compound & space group & system & method & remark & atomic volume [Å³ per atom] & expt. \\
\hline
Sr$_2$PI & No. 166 & - & DFT (PBEsol) & - & 33 & - \\
La$_2$Pt$_8$NiPd & No. 191 & - & DFT (PBEsol) & - & 18 & - \\
Pt$_3$In & No. 139 & +1.6% [110] uniaxial strain & DFT (PBEsol) & - & 16 & unstrained Pt3In (Pm-3m): volume = 15.86 Å³/atom (diffraction) \\
TiTe & No. 187 & - & HISS & - & 20 & TiTe (P63/mmc): volume = 20.34 Å³/atom (diffraction) \\
K$_3$SeF & No. 221 & - & PET-OMat-S (machine-learned potential) & - & 28 & - \\
BeSiSb$_2$ & No. 43 & - & TM & - & 24 & - \\
MnBr$_3$ & No. 148 & non-spin-polarized & r2SCAN+rVV10 & - & 25 & - \\
BaCu2Ga & R-3m & - & r2SCAN meta-GGA & - & 22 & - \\
BaSrIn$_2$ & No. 160 & - & r2SCAN meta-GGA & - & 39 & - \\
Sc$_8$Fe$_3$RuPd$_4$ & No. 139 & at a pressure of 3 GPa & PET-MAD-S 1.6 (machine-learned potential) & - & 16 & - \\
LiScO$_2$ & No. 166 & - & HSE06 hybrid DFT & - & 12 & - \\
B2 NiMn & No. 221 & -1% [001] uniaxial strain & PET-OMat-S (machine-learned potential) & - & 12 & unstrained NiMn (Pm-3m): volume = 13.23 Å³/atom (diffraction) \\
GaAl$_2$B$_2$P$_5$ & No. 160 & - & r2SCAN meta-GGA & - & 17 & - \\
YZnIn & No. 189 & - & r2SCAN meta-GGA & - & 23 & - \\
Zr$_4$Ti$_2$TaBi & No. 38 & - & MACE-MPA-0 (machine-learned potential) & - & 21 & - \\
InGa$_2$BP$_4$ & No. 1 & - & GFN1-xTB (tight binding) & doubtful: this method may have relaxed the cell to another structure than the given one & 21 & - \\